Computed values

At the PET-OMAD-S+D3(BJ) (machine-learned potential) level, HfSi7C8 (Pm) shows a lowest optical-branch frequency at the BZ center (negative for an imaginary mode) of 92.21 cm^-1.
At the WC level, sulvanite-type Cu3VTe4 shows a lowest optical-branch frequency at the BZ center (negative for an imaginary mode) of 49.63 cm^-1.
At the DFT-PBEsol level, BaPbN2C2S2Cl2 (Pm) shows a unit cell dimension a of 5.733 Å, a cell length b of 4.424 Å, a c-axis length of 8.552 Å, a crystal density of 4.132 g/cc, a mean nearest-neighbor separation of 1.952 Å and a conventional unit-cell parameter β of 99.98 °.
According to PET-MAD-S 1.6 (machine-learned potential), Pb3ZnSnS5 (I4mm) has an average volume per atom of 25.4 Å³/atom.
At the DFT (r2SCAN) level, ordered Ta0.2Nb0.8C (Amm2) (on the lattice of TaNb4N5) shows an electronic density of states near the Fermi level (within about 0.2 eV) of 0.702 states/eV per atom.
At the TPSS level, Cs2SnI6 (Fm-3m) (-2.25% uniaxial strain along [111]) shows an electron effective mass of 0.27 mₑ.
According to BLYP, TiWCo6 (P4/mmm) (+2.25% biaxial strain in the (001) plane) has an electronic density of states near the Fermi level (within about 0.2 eV) of 0.972 states/eV per atom.
According to WC, cubic HfO2 (Fm-3m) has an electron effective mass of 0.80 mₑ.
At the DFT-PBE level, Sr6SnPbO2 (Fm-3m) shows a formation energy of -1.49 eV/atom.
At the LAK level, ordered K1.5Na0.5TeO4 (P-3m1) shows a formation energy of -1.62 eV/atom.
According to PBE+D3(BJ), WMoSe4 (P-3m1) (-1.5% uniaxial strain along [11-20], other dimensions held) has an E(ε) − E(0) of 2.921 meV per atom and a σ (uniaxial, tension positive) of -3.093 GPa.
According to DFT-PBEsol, Ti3C2Si MAX phase (-1.6% biaxial strain in the (0001) plane) has an average volume per atom of 11.5 Å³/atom. Measurements on unstrained Ti3C2Si (P63/mmc) find a volume of 11.89 Å³/atom (diffraction).
According to revPBE, ScTiIr4 (F-43m) has an electronic density of states near the Fermi level (within about 0.2 eV) of 0.817 states/eV per atom.
At the DFT-PBE level, CoNi3Si4 (R3) shows an electronic density of states near the Fermi level (within about 0.2 eV) of 0.269 states/eV per atom.
According to DFT-PBE, Cd3Be2S5 (R3m) has an electron effective mass of 0.20 mₑ.
According to DFT-PBEsol, gray tin (Sn) has an electronic density of states near the Fermi level (within about 0.2 eV) of 0.069 states/eV per atom, a polycrystalline shear modulus in the Voigt-Reuss-Hill approximation of 21.73 GPa, a Young's modulus E in the Hill approximation of 55.58 GPa, an elastic constant C11 of 62.23 GPa, an elastic constant C12 of 31.67 GPa and an elastic constant C44 of 27.52 GPa. Experiment gives Sn (Fd-3m) a C11 of 69 GPa (inelastic neutron scattering), a C12 of 29 GPa (diamond) and a C44 of 36.2 GPa (semiconducting form). Experiment gives Sn (I41/amd) a shear modulus of 19 GPa (single crystal). Experiment gives Sn (tetragonal, I41/amd) a Young's modulus of 49.9 GPa.
According to DFT (r2SCAN), ScAl3C3 (P63/mmc) (+1% uniaxial strain along [0001]) (remark: without LO-TO splitting) has a highest phonon wavenumber at q = 0 (without LO–TO splitting) of 806 cm^-1.
According to PW91, Ti3Nb2N5 (R-3m) (-2.4% biaxial strain in the (10-10) plane) has a calculated electronic band gap of 0.00 eV.
At the PBE+U level, BaCrSi2O7 (Cmcm) shows a magnetization M of 0.18 μB/atom.
At the DFT (r2SCAN) level, alpha-Zr (P63/mmc) (+1.5% biaxial strain in the (10-10) plane) (remark: doubtful) shows a mean Fermi speed of 3.341 10⁵ m/s and an E(ε) − E(0) of 5.382 meV per atom.
According to SCAN, GaAl2BN4 (P3m1) has an electron effective mass of 0.32 mₑ.
According to DFT (r2SCAN), TaNbCN (P3m1) (-2.4% uniaxial strain along [0001]) has an electronic density of states near the Fermi level (within about 0.2 eV) of 0.471 states/eV per atom, a mean Fermi speed of 3.996 10⁵ m/s, an E(ε) − E(0) of 16.67 meV per atom and a σ (uniaxial, tension positive) of -20.06 GPa.
At the PET-MAD-S 1.6+D3(BJ) (machine-learned potential) level, InGa5SbAs5 (P3m1) (-1% biaxial strain in the (0001) plane) shows an average volume per atom of 24.0 Å³/atom.
At the SCAN level, hcp Tc (at 20 GPa) shows a calculated electronic band gap of 0.00 eV. In the lab, Tc (hcp, P63/mmc) at ambient pressure shows a band gap of 0 eV (a metal, no gap).